revTPSS predicts that SrCd2Sb2 (P-3m1) has an a-axis lattice constant of 4.727 Å and a c lattice constant of 7.787 Å. In the lab, it shows a = 4.709, c = 7.822 Å (diffraction).

DFT (r2SCAN) gives Au-197 Mossbauer data on cubic tantalum gold sulfide (Ta5AuS) (F-43m) a Mössbauer quadrupole splitting of gold of 2.53 mm/s, a V_zz(Au) of 23.9 ×10²¹ V/m² and an EFG asymmetry (Au) of 0.00.

DFT (r2SCAN) gives Ir-193 Mossbauer data on orthorhombic Co-Ir compound Co3Ir (Cmmm) a Mössbauer quadrupole splitting of iridium of -1.57 mm/s, a V_zz(Ir) of -9.90 ×10²¹ V/m² and an EFG asymmetry (Ir) of 0.39.

HSE06 with spin–orbit coupling gives SrZrSe3 (Pnma) a c-axis electrical conductivity per relaxation time σ/τ of the undoped material at room temperature of 6.5e-07 ×10¹⁸ per Ω m s.